DFT results

Task: estimate the HSE06+D3(BJ) result for trigonal InSiS3 [P-31m].
Answer: formation energy -0.81 eV per atom

Q: What does PBEsol give for CoCu2In2 [P3m1] (at 16 GPa)?
A: The lowest optical phonon at the zone centre (negative if imaginary) is 118.8 cm⁻¹.

Q: What does LDA give for tetragonal NaK2AgO2 [I4/mmm] (remark: doubtful: it includes the strain energy of another functional's geometry)?
A: The formation energy is -1.08 eV per atom.

Task: estimate the PBEsol result for cubic AlVO4 [F-43m].
Answer: volume 21.1 Å³ per atom

Q: What does PET-MAD-S 1.6 (machine-learned potential) give for TaNi2Al [Fm-3m] (+0.5% biaxial strain in the (001) plane) (remark: without LO-TO splitting)?
A: The highest zone-center phonon frequency is 293 cm⁻¹.

Q: What does MACE-MPA-0 (machine-learned potential) give for CdBeZn2S4 [P3m1] (+6.75% shear strain between [1-100] and [0001])?
A: The energy relative to the unstrained cell is 6.541 meV/atom and the shear stress is 1.502 GPa.

Q: What does LDA give for CaGa3 [Pm-3m]?
A: The lowest optical phonon at the zone centre (negative if imaginary) is 68.18 cm⁻¹.

Q: What does PBEsol give for tetragonal Cs3RbTe2 [P-4m2]?
A: The lowest optical phonon at the zone centre (negative if imaginary) is 38.30 cm⁻¹, the mean electronic relative permittivity is 3.625 and the long-wavelength refractive index (mean over directions) is 1.904.

Task: estimate the r²SCAN result for tetragonal Mg2HfZr7Zn2 [I4mm] (uniaxial [001] strain of +1%) (remark: without LO-TO splitting).
Answer: highest zone-center phonon frequency 232 cm⁻¹

Task: estimate the HSE06 result for monoclinic CsH2P [Cm].
Answer: theoretical band gap 2.65 eV

Task: estimate the r²SCAN result for rhombohedral Ti3Cr2 [R-3m].
Answer: density of states within about 0.2 eV of the Fermi level 0.790 states/eV per atom

Q: What does PBEsol give for tetragonal Pt4Pd6LiZn [I4/mmm]?
A: The formation energy is -0.20 eV per atom.

Q: What does r²SCAN give for rhombohedral LaPd2Ga [R-3m] (cell parameters taken from LaPd2Sn)?
A: The resistivity at 300 K is 28.2 μΩ cm.

Task: estimate the PBEsol result for monoclinic Mg2Cd4TeSSe4 [C2/m] ((001) plane strained biaxially by -2.25%, remaining dimensions unchanged).
Answer: energy relative to the unstrained cell 11.34 meV/atom and mean in-plane stress, positive in tension -3.853 GPa

Task: estimate the r²SCAN+rVV10 result for cubic WCo2 [Fd-3m].
Answer: formation energy 0.08 eV per atom

Task: estimate the r²SCAN result for hexagonal Rh3Al [P6_3/mmc].
Answer: resistivity from phonons at 300 K (in the basal plane) 30.93 μΩ cm, resistivity from phonons at 300 K (along c) 29.48 μΩ cm, electron-phonon coupling constant λ 0.385 and electrons' mean free path at 300 K 4.976 nm

Q: What does PET-OMAD-S+D3(BJ) (machine-learned potential) give for trigonal RbSrSbCl6 [P312] (remark: doubtful: it relaxed to a cell whose proportions differ from the given one's by over 8%)?
A: The volume is 32.3 Å³ per atom.

Q: What does PBEsol give for cubic Ra2YMoO6 [Fm-3m] ((001) in-plane biaxial strain of +0.75%)?
A: The theoretical band gap is 0.00 eV.

Q: What does r²SCAN give for Li2Al2SSe3 [C2]?
A: The volume is 22.3 Å³ per atom.

Q: What does HSE06 give for orthorhombic Ag3PS4 [Pmn2_1]?
A: The theoretical band gap is 2.21 eV.
As measured, it has a band gap of 2.43 eV (powder, diffuse reflectance).

Q: What does HSE12s give for trigonal EuMn2Bi2 [P-3m1] (remark: not the ground state)?
A: The density of states within about 0.2 eV of the Fermi level is 0.019 states/eV per atom, the shear modulus (Hill average) is 23.50 GPa, the Young's modulus (Hill average) is 58.54 GPa, the elastic constant C11 is 73.47 GPa, the elastic constant C12 is 25.79 GPa and the elastic constant C13 is 21.29 GPa.

Task: estimate the HSE06 result for TaB [Cmcm] (remark: without LO-TO splitting).
Answer: highest zone-center phonon frequency 604 cm⁻¹

Task: estimate the PET-OMat-S (machine-learned potential) result for In2Al2N3As [Cmm2].
Answer: lowest optical phonon at the zone centre (negative if imaginary) 81.72 cm⁻¹

Task: estimate the r²SCAN result for tetragonal Pb6MgSe7 [I4/mmm].
Answer: volume 28.5 Å³ per atom